DFT results

[GW (G₀W₀@PBE)] orthorhombic iron disulphide, uniaxial [001] strain of +0.8%: computed electronic band gap = 0.64 eV
[PET-OMAD-S (machine-learned potential)] HgTe (space group F-43m), on the lattice of CdTe (remark: without LO-TO splitting): highest-frequency Γ mode without LO–TO splitting = 112 cm-1; vs measured: HgTe (zinc blende, F-43m): highest zone-centre phonon 116 cm⁻¹ (film, 1.5 K, resonant Raman scattering)
[optB88-vdW] C40 chromium disilicide: CBM effective mass = 0.86 m0; vs measured: electron mass 12 m_e (C40, density-of-states)
[DFT (r2SCAN)] Cr₂Fe₂NiO₈ (space group Cmce): magnetic moment = 0.62 μ_B/atom
[DFT (r2SCAN)] molybdenum diselenide, atomically thin sheet: E_vac − E_CBM = 4.04 eV
[PET-OMAD-S (machine-learned potential)] L12 PdCu3 (space group Pm-3m): lowest Γ-point phonon frequency excluding acoustic modes (imaginary reported as negative) = 147.3 cm-1
[rev-vdW-DF2] manganese diiodide (space group C2/m), uniaxial [010] strain of +1.6% (remark: doubtful): CBM effective mass = 1.44 m0
[DFT-PBEsol] SrRuO3 (space group I4/mcm), +1.6% biaxial strain in the (001) plane, other dimensions held: DOS within ~0.2 eV of E_F = 0.547 states/eV per atom, electron spin polarization in an energy window around E_F = -22.36 %, maximum site-projected spin moment = 0.890 Bohr magnetons, E_strained − E_unstrained = 7.238 meV/atom, ⟨σ_∥⟩ (tension positive) = 6.106 GPa; vs measured: SrRuO3 (Pnma): ordered moment 1.4 μB (for Ru, at a low temperature, by neutron diffraction, on a powder)
[DFT (r2SCAN)] Pb₂SbBr (space group P3m1), (0001) in-plane biaxial strain of +1.5%, no out-of-plane cell relaxation: E_strained − E_unstrained = 2.813 meV/atom, ⟨σ_∥⟩ (tension positive) = 0.780 GPa
[MACE-MPA-0 (machine-learned potential)] Ni₆Pd₃Fe₂Mn (space group Pm): ΔE_f = -0.08 eV per atom
[DFT (LDA)] InGa3P4 (space group R3m): average volume per atom = 21.0 Å^3/atom
[hybrid DFT (HSE06)] ordered HfSe₀.₇₅S₁.₂₅ (space group Cm), Cm ordering, 58% unlike pairs: computed E_g (direct) = 1.394 eV
[revPBE+D3(BJ)] Sb₂PCl₂I, atomically thin sheet: E_vac − E_CBM = 3.84 eV
[DFT-PBE] Sc2CaZrO6 (space group R3): average volume per atom = 12.8 Å^3/atom
[DFT-PBEsol] NiCoCu (space group I4mm) (remark: doubtful): lattice parameter c = 10.58 Å
[MACE-MPA-0 (machine-learned potential)] NiPdPtFe (space group Pmmm), +3% (001) biaxial strain: E_strained − E_unstrained = 15.81 meV/atom, ⟨σ_∥⟩ (tension positive) = 5.899 GPa
[GLLB-SC] GaYInScN₄ (space group P2/m), uniaxial [100] strain of -1.6%: CBM effective mass = 0.12 m0
[DFT-PBEsol] NaLaAlTaO6 (space group F-43m): average volume per atom = 11.4 Å^3/atom
[hybrid DFT (HSE06)] Li2GaAlO4 (space group C2/m): computed E_g (direct) = 6.951 eV
[vdW-DF-cx] SnO, sheet: lowest Γ-point phonon frequency excluding acoustic modes (imaginary reported as negative) = 93.07 cm-1
[WC] ZnHgTe2 (space group P-4m2), +1.5% biaxial strain in the (001) plane: E_strained − E_unstrained = 1.888 meV/atom, ⟨σ_∥⟩ (tension positive) = 0.720 GPa
[SevenNet-l3i5 (machine-learned potential)] ferroelectric LN (space group R3c): average volume per atom = 11.1 Å^3/atom; vs measured: volume 10.62 Å³/atom (300 K, diffraction)
[DFT-PBEsol] NiPdFe₂B₂ (space group Cm), [100], [010] shear strain component = +4.5%: mean nearest-neighbour distance = 2.094 Å, minimum distance from Ni to its nearest neighbors = 2.058 Å, first-shell Ni bond distance (max.) = 2.141 Å
[DFT-PBE] HfSrO₂ (space group R3m) (remark: doubtful): CBM effective mass = 0.91 m0
[DFT-PBE] Sb₂Ge₂S₅, atomically thin sheet: mean nearest-neighbour distance = 2.698 Å, out-of-plane distance between the outermost atoms = 12.80 Å, a = 3.888 Å, average distance from the Sb site to its 6 nearest neighbors = 2.788 Å
[DFT-PBE] PbIr₆Ge (space group P6̄m2): calculated density = 19.02 g/cm3, mean nearest-neighbour distance = 2.742 Å, a = 5.684 Å, lattice parameter c = 4.471 Å, average distance from the Ir site to its 12 nearest neighbors = 2.805 Å
[DFT-PBE] inverse Heusler CoMn₂Si: ΔE_f = -0.37 eV per atom
[Tersoff (force field)] germanium (space group P4₃2₁2): average volume per atom = 21.8 Å^3/atom; vs measured: volume 20.45 Å³/atom (diffraction)
[PET-OMAD-S (machine-learned potential)] SnZnPb₃S₅ (space group I4mm): average volume per atom = 23.9 Å^3/atom
[DFT-PBE] LiAgCl2 (space group P3m1) (remark: doubtful): hole effective mass m_h* harmonically averaged over directions = 2.287 m0
[LAK] HfY₂SiO₇ (space group Cm): CBM effective mass = 0.49 m0
[DFT-PBEsol] Cs2Te3 (space group Cmc21): computed E_g (direct) = 0.511 eV